DFT results

[r²SCAN] Pt2Cu (P-3m1): cell volume per atom = 14.2 A^3/atom
[GGA-PBEsol] AlB2-type HfB2 (P6/mmm): cell volume per atom = 9.8 A^3/atom [experiment: volume 9.90 Å³/atom (diffraction)]
[GGA-PBEsol] In (I4/mmm): cell volume per atom = 25.6 A^3/atom [experiment: volume 26.14 Å³/atom (diffraction)]
[GGA-PBEsol] wurtzite CuCl (P63mc): single-crystal elastic constant C13 = 53.38 GPa, single-crystal elastic constant C33 = 94.52 GPa, single-crystal elastic constant C44 = 10.09 GPa, Poisson's ratio (Voigt–Reuss–Hill average) = 0.417, longitudinal sound velocity vl (polycrystalline) = 4.149 km s⁻¹, isotropic aggregate VS = 1.564 km s⁻¹ [experiment: CuCl (zincblende, F-43m): Poisson's ratio 0.396 (Hill average from single-crystal stiffnesses, ultrasonic pulse), longitudinal speed of sound 3.512 km/s (Hill average from single-crystal stiffnesses, ultrasonic pulse), transverse speed of sound 1.456 km/s (Hill average from single-crystal stiffnesses, ultrasonic pulse)]
[MACE-MPA-0 (machine-learned potential)] trigonal In₂GaN₃ (P-3m1), biaxially strained by +3% in the (0001) plane, cell otherwise fixed: lowest zone-center optical phonon frequency (negative if imaginary) = -102.8 cm-1
[GGA-PBEsol] AlCu (P63/mmc): ⟨ρλ⟩ (orientational average) = 12.04 10⁻¹⁶ Ω m², in-plane ρλ product = 12.21 10⁻¹⁶ Ω m², c-axis resistivity scaling figure of merit (ρ0λ) = 11.71 10⁻¹⁶ Ω m², Poisson's ratio (Voigt–Reuss–Hill average) = 0.311, longitudinal sound velocity vl (polycrystalline) = 5.845 km s⁻¹, isotropic aggregate VS = 3.061 km s⁻¹
[r²SCAN] C54 titanium disilicide (Fddd), +1.5% [010] uniaxial strain, lateral dimensions fixed: density of states within about 0.2 eV of the Fermi energy = 0.343 states/eV per atom, ħω_p (directional average) = 5.333 eV, ⟨ρλ⟩ (orientational average) = 12.16 10⁻¹⁶ Ω m² [experiment: unstrained TiSi2 (Fddd): plasma energy 4.2 eV (Drude fit to optical constants)]
[GGA-PBEsol] trigonal bismuth oxysulfide (P-3m1): bulk elastic modulus = 107 GPa
[r²SCAN] Zr3Hf (Pm-3m): density of states within about 0.2 eV of the Fermi energy = 1.397 states/eV per atom, average Fermi velocity = 4.497 10⁵ m/s, ħω_p (directional average) = 6.096 eV, ⟨ρλ⟩ (orientational average) = 6.694 10⁻¹⁶ Ω m²
[LDA] antifluorite lithium oxide: average electron effective mass = 0.50 m_0
[GW (G0W0 from PBE)] cubic boron arsenide (F-43m), in the BP lattice: calculated direct band gap = 4.389 eV [experiment: unstrained BAs (zinc blende, F-43m): smallest direct gap 4.12 eV (300 K, spectroscopic ellipsometry)]
[GGA-PBEsol] RhRu (P3m1): cell volume per atom = 13.4 A^3/atom
[PBEsol on HSE06 bands with spin–orbit coupling] ZnO (F-43m): isotropic average of the electron mobility at T = 300 K = 310.7 cm2/V·s, electron mobility along the stress direction at 300 K = 310.7 cm2/V·s, average μe perpendicular to the stress direction at T = 300 K = 310.7 cm2/V·s [experiment: ZnO (wurtzite, P63mc): electron mobility 200 cm²/(V s) (bulk)]
[rev-vdW-DF2] BN (F-43m): calculated E_gap = 4.52 eV [experiment: band gap 6.4 eV (zincblende, 300 K, indirect)]
[GGA-PBE] hcp magnesium: density of states within about 0.2 eV of the Fermi energy = 0.380 states/eV per atom
[PW91] rock-salt ScS (Fm-3m), at 8 GPa: density of states within about 0.2 eV of the Fermi energy = 0.491 states/eV per atom, average Fermi velocity = 7.673 10⁵ m/s, ħω_p (directional average) = 6.906 eV, ⟨ρλ⟩ (orientational average) = 8.359 10⁻¹⁶ Ω m²